BeAg2SiO4 [No. 7]
functional: GGA-PBEsol
formation energy from the elements: -1.77 eV atom⁻¹

Ti2ScLuO7 [No. 12]
functional: SCAN
remark: doubtful: it includes the strain energy of another functional's geometry
formation energy from the elements: -3.65 eV atom⁻¹

PbSn [Pm-3m]
functional: rSCAN
remark: doubtful: it includes the strain energy of another functional's geometry
formation energy from the elements: 0.15 eV atom⁻¹

FeBNP [No. 187]
functional: SCAN
remark: not the ground state; doubtful: it includes the strain energy of another functional's geometry
formation energy from the elements: 0.26 eV atom⁻¹

WC-type TaC [P-6m2]
functional: r2SCAN meta-GGA
formation energy from the elements: -0.30 eV atom⁻¹
lab value: TaC (Fm-3m): formation enthalpy = -146.4 kJ/mol (single crystal, 298 K)

Al2AsSb [No. 46]
functional: GGA-PBE
remark: doubtful: it includes the strain energy of another functional's geometry
formation energy from the elements: -0.29 eV atom⁻¹

WO3 [No. 221]
functional: rSCAN
remark: doubtful: it includes the strain energy of another functional's geometry
formation energy from the elements: -2.25 eV atom⁻¹
lab value: formation enthalpy = -843 kJ/mol, or -2.18 eV/atom (ReO3 type)

ZrGaIn7Se7 [No. 156]
functional: PET-MAD-S 1.6 (machine-learned potential)
remark: doubtful: it includes the strain energy of another functional's geometry
formation energy from the elements: -0.55 eV atom⁻¹

PbHfO3 [P4mm]
functional: DFT-LDA
formation energy from the elements: -2.80 eV atom⁻¹

AlInSb2 [No. 38]
functional: PBE+D3
remark: doubtful: it includes the strain energy of another functional's geometry
formation energy from the elements: 0.05 eV atom⁻¹

La2CoIn5Ga5 [I-4m2]
functional: PET-OMat-S (machine-learned potential)
formation energy from the elements: -0.28 eV atom⁻¹

Sn5C3Ge2 [No. 44]
functional: PET-OMat-S (machine-learned potential)
formation energy from the elements: 0.61 eV atom⁻¹

W3Cr2N5 [No. 187]
functional: DFT-LDA
remark: doubtful: it includes the strain energy of another functional's geometry
formation energy from the elements: -0.63 eV atom⁻¹

BiTaK2O6 [No. 225]
functional: r2SCAN+D3(BJ)-ATM
formation energy from the elements: -2.12 eV atom⁻¹

Al2ZnP2I2 [No. 1]
functional: r2SCAN meta-GGA
remark: doubtful: it includes the strain energy of another functional's geometry
formation energy from the elements: -0.44 eV atom⁻¹

Fe3Pt2 [No. 71]
functional: MACE-MPA-0 (machine-learned potential)
formation energy from the elements: -0.16 eV atom⁻¹

ThCr2Si2-type Zn2BaP2
functional: GGA-PBEsol
formation energy from the elements: -0.68 eV atom⁻¹

β-Si3N4
functional: SevenNet-l3i5 (machine-learned potential)
formation energy from the elements: -1.14 eV atom⁻¹
lab value: formation enthalpy = -828 kJ/mol (powder, 298.15 K, fluorine combustion calorimetry)

AlInScN3 [No. 107]
functional: GGA-PBEsol
formation energy from the elements: -0.97 eV atom⁻¹

TiSnPb2O6 [No. 123]
functional: GGA-PBE
formation energy from the elements: -1.80 eV atom⁻¹

ZrTiN2 [P4/mmm]
functional: DFT-LDA
formation energy from the elements: -2.18 eV atom⁻¹

NiMnP2S6 [No. 5]
functional: vdW-DF-cx
formation energy from the elements: -0.43 eV atom⁻¹

FeInLi2S4 [No. 22]
functional: GGA-PBE
formation energy from the elements: -0.70 eV atom⁻¹

NbFeCa2O6 [No. 123]
functional: r2SCAN meta-GGA
remark: doubtful: it includes the strain energy of another functional's geometry
formation energy from the elements: -2.67 eV atom⁻¹

Zr3WSi2Ge2 [No. 6]
functional: GGA-PBEsol
formation energy from the elements: -0.61 eV atom⁻¹

ZnSiN2 [No. 14]
functional: PBE+D3
remark: doubtful: it includes the strain energy of another functional's geometry
formation energy from the elements: -0.81 eV atom⁻¹

Li4PdCdPb2 [R3m]
functional: PET-OMAD-S (machine-learned potential)
formation energy from the elements: -0.36 eV atom⁻¹

SiSeH2 [P4/mmm]
functional: PET-OMAD-S (machine-learned potential)
formation energy from the elements: 0.19 eV atom⁻¹

Al5In2PAs6 [No. 8]
functional: r2SCAN meta-GGA
formation energy from the elements: -0.56 eV atom⁻¹

ReCuO4 [No. 227]
functional: SevenNet-l3i5 (machine-learned potential)
formation energy from the elements: -1.23 eV atom⁻¹

FePtMn6 [Cmcm]
functional: PET-OMat-S (machine-learned potential)
formation energy from the elements: -0.10 eV atom⁻¹

Li2AgN [No. 123]
functional: SevenNet-0 (machine-learned potential)
formation energy from the elements: -0.11 eV atom⁻¹